{"formula": "WPtNi2Al4", "sg": "R3m", "case": "+2.25% uniaxial strain along [11-20]", "xc": "DFT-r2SCAN", "unit-cell parameter c [Å]": 20.82, "volumetric mass density [g/cm³]": 9.364, "mean nearest-neighbour distance [Å]": 2.508, "smallest first-neighbour distance of tungsten [Å]": 2.585, "maximum first-shell W–neighbour separation r_max [Å]": 3.060, "mean ε_trans [%]": -0.733}
{"formula": "Ge4SSe2Te", "sg": "P4mm, no. 99", "xc": "DFT-r2SCAN", "volume [A^3/atom]": 23.4}
{"formula": "cadmium aluminate (CdAl2O4)", "sg": "Imma, no. 74", "case": "+4.5% biaxial strain in (001), no Poisson relaxation", "xc": "DFT-r2SCAN", "calculated direct band gap [eV]": 2.273}
{"formula": "silicon (Si)", "sg": "P42/mnm, no. 136", "xc": "LC-ωPBE", "optical absorption threshold at 10 per micron [eV]": 6.787, "reflectance at 589 nm [%]": 17.51, "index of refraction at 589 nm": 2.439, "extinction coefficient k at 589 nm": 0.000, "index of refraction at 193 nm": 3.378, "extinction coefficient k at 193 nm": 0.003, "lab value": "Si (Fd-3m): refractive index 3.42 (mid-infrared)"}
{"formula": "zinc-blende ZnSe", "sg": "F-43m", "xc": "WC", "calculated band gap E_g [eV]": 1.33, "lab value": "band gap 2.82 eV"}
{"formula": "CuLaF6", "sg": "R-3, no. 148", "xc": "MVS", "maximum site-projected spin moment [Bohr magnetons]": 1.192}
{"formula": "body-centered cubic gold", "xc": "DFT-r2SCAN", "volumetric mass density [g/cm³]": 18.59, "lattice parameter a [Å]": 3.277, "lab value": "Au (native gold, Fm-3m): density 19.3 g/cm³"}
{"formula": "Ti5In3", "sg": "Cmmm", "xc": "DFT-PBEsol", "density of states within about 0.2 eV of the Fermi energy [states/eV per atom]": 1.213, "arithmetic mean of the Voigt and Reuss shear moduli [GPa]": 46.67, "aggregate Young's modulus Y (VRH) [GPa]": 122.8, "Poisson's ratio (Hill)": 0.315, "polycrystalline longitudinal elastic wave velocity v_l [km s⁻¹]": 5.072, "transverse elastic wave velocity in the polycrystal [km s⁻¹]": 2.636}